formula & symmetry & functional & mean atomic volume [Å3/atom] & expt. \\
\hline
YCuAl & P-62m & r²SCAN & 19.0 & - \\
FeCu$_3$ & P4/mmm, #123 & r²SCAN & 11.8 & - \\
LuIn$_3$ & Pm$\bar{3}$m, #221 & r²SCAN & 23.7 & volume = 23.59 Å³/atom (diffraction) \\
CsIr2P2 & I4/mmm & r²SCAN & 22.5 & - \\